- CdZn3S2Se2 [Cm]: hybrid DFT (HSE06) theoretical maximum bandgap in the neighbourhood of the Fermi energy 2.351 eV, theoretical gap between the highest occupied and lowest unoccupied levels 2.351 eV
- Li2MgZrSe4 [P2/m]: mBJ theoretical maximum bandgap in the neighbourhood of the Fermi energy 0.998 eV, theoretical gap between the highest occupied and lowest unoccupied levels 0.998 eV
- wurtzite-stannite Cu2ZnGeS4 [Pmn21], In substituting for Ge, 1 in 4: hybrid DFT (HSE06) theoretical maximum bandgap in the neighbourhood of the Fermi energy 1.727 eV, theoretical gap between the highest occupied and lowest unoccupied levels 0.000 eV [experiment: undoped Cu2ZnGeS4 (orthorhombic, Pmn21): band gap 2.2 eV]
- alpha-cristobalite GeO2, Li_Ge defect, 1 out of 8: DFT (r2SCAN) theoretical maximum bandgap in the neighbourhood of the Fermi energy 3.162 eV, theoretical gap between the highest occupied and lowest unoccupied levels 0.051 eV [experiment: undoped GeO2 (rutile, P42/mnm): band gap 4.68 eV]
- TiGeO4 [I41md, #109]: DFT (PBEsol) theoretical maximum bandgap in the neighbourhood of the Fermi energy 1.352 eV, theoretical gap between the highest occupied and lowest unoccupied levels 1.352 eV
- Au3TlO6 [C2/m, #12]: RS-DDH theoretical maximum bandgap in the neighbourhood of the Fermi energy 2.321 eV, theoretical gap between the highest occupied and lowest unoccupied levels 2.321 eV
- Ti6Li2O13 [C2/m, #12]: DFT (PBEsol) theoretical maximum bandgap in the neighbourhood of the Fermi energy 3.040 eV, theoretical gap between the highest occupied and lowest unoccupied levels 3.040 eV [experiment: band gap 3.52 eV (powder)]
- SrO2 [Cmcm, #63], Lu_Sr defect, 1 out of 12: hybrid DFT (HSE06) (remark: doubtful) theoretical maximum bandgap in the neighbourhood of the Fermi energy 2.930 eV